DFT results

r2SCAN+rVV10 run on RhMn₃Te₈ (R3̄m), isolated sheet, 1 layer finished: formation energy from the elements = -0.31 eV atom⁻¹
r2SCAN meta-GGA run on InGaZnO₄ (IGZO) (R3m), Zn-site Zr, 1 in 7 (remark: doubtful) finished: substitution energy E_sub = -2.30 eV
HSE06 hybrid DFT run on In3AlN4 (Amm2) finished: computed maximum bandgap in the neighbourhood of the Fermi energy = 1.202 eV, computed E_LUMO − E_HOMO = 1.202 eV
DFT-LDA run on Zr₃InN₂ (P6₃/mmc), N-site O, 1 in 12 finished: density of states N(E) averaged over approximately EF ± 0.4 eV = 0.464 states/eV per atom
DFT-LDA run on YScNb₂O₈ (P2) finished: computed band-gap energy = 3.52 eV
rev-vdW-DF2 run on As₉SeS₅ (Cm) finished: density of states N(E) averaged over approximately EF ± 0.4 eV = 0.397 states/eV per atom
r2SCAN+rVV10 run on PtNi5Al6 (Cmmm), (010) surface, 6.2 Å film finished: density of states N(E) averaged over approximately EF ± 0.2 eV = 0.420 states/eV per atom
vdW-DF-cx run on Hf₃RhAu₂Al₃ (101̄0) surface (P6̄2m), 17.3 Å film (remark: doubtful: it includes the strain energy of another functional's geometry) finished: specific surface energy = 2.36 J/m2
rMS-RPBEl run on Ba3HfTiMnO9 (P3m1) finished: maximum site-projected spin moment = 2.748 Bohr magnetons
HSE06 hybrid DFT run on CdSn₄Se₅, thin film exposing the (001) face, about 15 Å thick ({100} on the underlying cubic axes), with S for the outermost Se finished: density of states N(E) averaged over approximately EF ± 0.2 eV = 0.089 states/eV per atom
HISS run on Co3Al2Si (P4/mmm), (110) surface, 7.9 Å film finished: magnetic moment = 0.52 μB per atom
HSE06+D3 run on TaS₂H (R3m), isolated sheet, 1 layer finished: electron affinity = 3.82 eV
vdW-DF2 run on BeMgGe2N4 (Ama2) finished: orientationally averaged effective hole mass (harmonic average) = 0.942 m0
HSE06 hybrid DFT run on InGa₂P₂Sb (0 1 0) surface (Imm2), 4.1 Å film finished: electron affinity = 3.39 eV
rVV10 run on ordered HfSSe₀.₅Te₀.₅ (P1), S-site N (site 2 of 4), 1 in 8 (remark: doubtful: it relaxed to a cell whose proportions differ from the given one's by over 8%) finished: density of states N(E) averaged over approximately EF ± 0.4 eV = 0.243 states/eV per atom
revTPSS run on Mg₂Sc₂Pd (I4/mmm), neutral antisite Sc on the Pd sublattice, 25-atom cell finished: density of states N(E) averaged over approximately EF ± 0.4 eV = 0.908 states/eV per atom
r2SCAN meta-GGA run on CrSi₂ (chromium disilicide) (Fddd), neutral antisite Si on the Cr sublattice, 36-atom cell finished: computed E_LUMO − E_HOMO = 0.048 eV
HSE06 hybrid DFT run on Hf₂CrIr (P4/mmm) finished: magnetic moment = 0.25 μB per atom
MACE-MPA-0 (machine-learned potential) run on ordered Hf₀.₂₅Zr₀.₅Ti₀.₂₅N (P6̄m2) finished: wavenumber of the lowest-lying optical phonon at the Brillouin zone centre (negative if imaginary) = 106.1 cm^-1
r2SCAN+D3(BJ) run on HfPt₄Se₉Te (P3m1), neutral antisite Te on the Se sublattice (site 4 of 9), 45-atom cell finished: average outward breathing displacement of the defect's nearest neighbours = 0.066 Å, largest displacement of a host atom = 0.099 Å
DFT (PBEsol) run on ordered Hg₀.₂Zn₀.₈S₀.₄Te₀.₆ (Cm) finished: polycrystalline transverse sound velocity = 2.008 km s⁻¹, θD^el = 228.2 K
DFT (PBEsol) run on anatase TiO2 (I41/amd), (101) surface, 3.5 Å film finished: VBM depth below vacuum = 7.82 eV [measured: ionisation energy 8.07 eV ((101) face, photoelectron spectroscopy)]
DFT (PBEsol) run on Pd₂AsTe (112̄0) surface (P6̄m2), 4.0 Å film finished: specific surface energy = 0.52 J/m2
r2SCAN meta-GGA run on Pd₂Se₃ (0001) surface (R3̄c), 8.2 Å film finished: work function φ = 5.38 eV
vdW-DF-cx run on LaIrO₄ (P2₁/c), Ir-site Rh, 1 in 4 finished: density of states N(E) averaged over approximately EF ± 0.4 eV = 0.721 states/eV per atom, total spin magnetic moment of the cell = 0.001 Bohr magnetons, maximum site-projected spin moment = 0.001 Bohr magnetons
r2SCAN meta-GGA run on BaNi₃Ge₂ (P6₃/mmc), Ge-site Ga, 1 in 12 finished: lattice parameter a = 4.029 Å, c = 15.16 Å, avg. dopant–NN distance (4 neighbors) = 2.400 Å, per-atom volume change ΔV/V0 = 0.172 %
HSE06 hybrid DFT run on ordered Mg₁.₅Zn₀.₅BiSbN₄ (P1) finished: mean Zn–neighbor distance (4 nearest neighbors) = 2.106 Å
HSE06 hybrid DFT run on CsScCdCl₆ (112̄0) surface (P312), 6.7 Å film finished: computed band-gap energy = 5.21 eV
N12 run on Co₄PtNi₃ (Pmma), neutral vacancy on the Co sublattice (site 2 of 2), 32-atom cell finished: density of states N(E) averaged over approximately EF ± 0.4 eV = 1.236 states/eV per atom, spin polarisation near the Fermi level = -69.90 %, total spin magnetic moment of the cell = 33.82 Bohr magnetons, maximum site-projected spin moment = 1.723 Bohr magnetons
r2SCAN+rVV10 run on MnPd₆In (P4/mmm), In-site Tl, 1 in 4 finished: substitution energy E_sub = 1.00 eV
LDA+SOC run on BaGeAs, thin film exposing the (112̄0) face, about 9 Å thick, with Al for the outermost As finished: work function φ = 3.52 eV
r2SCAN meta-GGA run on RbLiSnF₆ (112̄0) surface (P312), 10.8 Å film finished: average nearest-neighbor distance = 1.993 Å, slab thickness d between the centres of the outermost atoms = 10.40 Å, minimum nearest-neighbour distance = 1.676 Å